Calculated properties

- Ag3NbS3Te (space group R3m): PET-MAD-S 1.6 (machine-learned potential) volume 29.1 Å³/atom
- PuGe2 (space group C2/c), +0.75% uniaxial strain along [001]: DFT (PBEsol) (remark: doubtful: the cells may differ in a second way, such as a distortion that only some of them made, so their differences needn't come from the stated change) density of states within about 0.4 eV of the Fermi level 2.098 states/eV per atom, energy relative to the unstrained cell -0.349 meV/atom, uniaxial stress, positive in tension 0.254 GPa
- Bi2CuAgO4 (space group P-6m2), on the lattice of Y2CuAgO4: DFT (r2SCAN) mean electron effective mass 0.39 m_e
- BaNdMn2O5 (space group P4/mmm): DFT (r2SCAN) density of states within about 0.2 eV of the Fermi level 0.123 states/eV per atom, spin polarisation near the Fermi level 95.14 %, largest spin moment on one atom 4.048 μB
- Sc2ZnSb4 (space group P-4m2), -0.8% biaxial strain in the (001) plane: vdW-DF2 volume 27.2 Å³/atom
- ordered LiMg0.5Cd0.5Bi (space group P-4m2): MACE-MPA-0+D3(BJ) (machine-learned potential) elastic constant C44 9.44 GPa, Poisson's ratio (Hill average) 0.377, longitudinal speed of sound in a polycrystal 2.737 km/s, transverse speed of sound in a polycrystal 1.215 km/s, elastic Debye temperature 139.1 K
- NiPd2Fe (space group P4/mmm), +2% biaxial strain in the (001) plane: WC density of states within about 0.2 eV of the Fermi level 0.828 states/eV per atom, mean Fermi velocity 2.840 10⁵ m/s, spin polarisation near the Fermi level -65.01 %, largest spin moment on one atom 3.196 μB
- Li7Cu (space group Cmmm): DFT (PBEsol) lattice constant a 7.705 Å, lattice constant b 12.55 Å, lattice constant c 2.906 Å, density 1.325 g/cm³, mean distance to the nearest neighbour 2.715 Å, shortest distance from Li to its first shell of neighbours 2.603 Å
- Pb4Cu4TeSSe4 (space group P-1), +2.4% biaxial strain in the (100) plane: vdW-DF3-opt2 energy relative to the unstrained cell 2.126 meV/atom, mean in-plane stress, positive in tension 0.613 GPa
- HfNb3Mo3Al (space group R3): DFT-LDA (remark: doubtful: the average over energy may be far from the value at the Fermi level itself, and can even change the other way) density of states within about 0.2 eV of the Fermi level 0.687 states/eV per atom
- C8H10INO (space group P-1): SevenNet-0+D3(BJ) (machine-learned potential) volume 10.0 Å³/atom
- SrSe2 (space group C2/c): DFT (PBEsol) shear modulus (Hill average) 17.16 GPa, Young's modulus (Hill average) 45.16 GPa, Poisson's ratio (Hill average) 0.316, longitudinal speed of sound in a polycrystal 3.626 km/s, transverse speed of sound in a polycrystal 1.883 km/s, elastic Debye temperature 206.4 K
- GeI3 (space group R-3): evGW0@r2SCAN calculated band gap 4.18 eV
- AgCd2GaO4 (space group Ama2): SCAN+rVV10 (remark: doubtful: it includes the strain energy of another functional's geometry) energy relative to the I-42m order 44.49 meV/atom
- FeMnPtAu5 (space group Pmm2): HISS calculated band gap 0.00 eV
- Zr4FeN2 (space group Cmcm), spins alternating (001) planes: hybrid DFT (HSE06) net magnetic moment 0.00 μB/atom
- UNCl (space group P4/nmm), +1% uniaxial strain along [001]: DFT (PBEsol) lattice constant a 3.807 Å, lattice constant c 7.039 Å, density 9.359 g/cm³, mean distance to the nearest neighbour 2.504 Å, shortest distance from Cl to its first shell of neighbours 3.060 Å, longest distance from Cl to its first shell of neighbours 3.274 Å; vs observed: unstrained UNCl (P4/nmm): a = 3.979, c = 6.811 Å (diffraction)
- HfNi2Zn (space group P4/mmm): PET-OMat-S (machine-learned potential) lowest optical phonon at the zone centre (negative if imaginary) 113.5 cm⁻¹
- CrPdP (space group P-62m), spins 120° order: DFT (r2SCAN) density of states within about 0.2 eV of the Fermi level 0.620 states/eV per atom, largest spin moment on one atom 3.191 μB
- gamma-CsPbI3 (space group Pnma), +0.75% biaxial strain in the (001) plane: DFT (r2SCAN) volume 47.0 Å³/atom; vs observed: unstrained CsPbI3 (Pnma): volume 44.51 Å³/atom (295 K, diffraction)
- BaSr2Ti3O9 (space group P4/mmm), +1% biaxial strain in the (100) plane: rigid-ion Morse (force field) energy relative to the unstrained cell 1.746 meV/atom, mean in-plane stress, positive in tension 2.241 GPa
- Pd3Ni3GeSi5 (space group P4mm), -3.6% uniaxial strain along [110]: HSE12s density of states within about 0.4 eV of the Fermi level 0.229 states/eV per atom, energy relative to the unstrained cell 14.05 meV/atom, uniaxial stress, positive in tension -9.470 GPa
- CaP2GeO6 (space group R-3): DFT (r2SCAN) Poisson's ratio (Hill average) 0.354, longitudinal speed of sound in a polycrystal 5.437 km/s, transverse speed of sound in a polycrystal 2.586 km/s, elastic Debye temperature 362.0 K
- BaPbTaNbO6 (space group F-43m): DFT (PBEsol) Poisson's ratio (Hill average) 0.355, longitudinal speed of sound in a polycrystal 5.594 km/s, transverse speed of sound in a polycrystal 2.655 km/s, elastic Debye temperature 374.8 K